First-principles data

PBE run on nickel silicide NiSi2 (space group Fm-3m, #225), [001] axis strained uniaxially by -1.2% finished: density = 4.742 g/cc, average nearest-neighbour interatomic distance = 2.355 Å, shortest bond length from Ni to its first coordination sphere = 2.355 Å, distance from Ni to its farthest first-shell neighbor = 2.355 Å, mean ε_trans = 0.484 %; vs observed: unstrained NiSi2 (cubic, Fm-3m): density = 4.83 g/cm³ (298 K)
PBEsol run on potassium bismuth fluoride KBiF4 (space group Cmmm, #65) finished: formation energy = -2.5 eV/atom
RPBE run on strontium zinc antimonide SrZn2Sb2 (space group P-3m1, #164) (remark: doubtful) finished: density of states N(E) averaged over approximately E_F ± 0.2 eV = 0.033 states/eV per atom
PET-OMAD-S (machine-learned potential) run on C40 WSi2 finished: bulk modulus B = 215 GPa; vs observed: WSi2 (I4/mmm): bulk modulus = 222 GPa
PET-MAD-S 1.6 (machine-learned potential) run on Sr4Bi3 (space group I-43d), +2.4% uniaxial strain along [111] finished: volume per atom = 38 A^3/atom; vs observed: unstrained Sr4Bi3 (I-43d): volume = 36.81 Å³/atom (diffraction)
PBEsol run on Ga2AlAs3 (space group Imm2), +1.6% uniaxial strain along [010] finished: electron effective mass m* = 0.04 mₑ
vdW-DF-C09 run on tetragonal WO3 (space group P4/ncc, #130) (remark: without LO-TO splitting) finished: ω_max(Γ) = 1053 cm⁻¹
HSE06@PBE run on ordered CaSn0.5Ge0.5F4 (space group P4mm, #99) finished: theoretical band-gap energy = 4.7 eV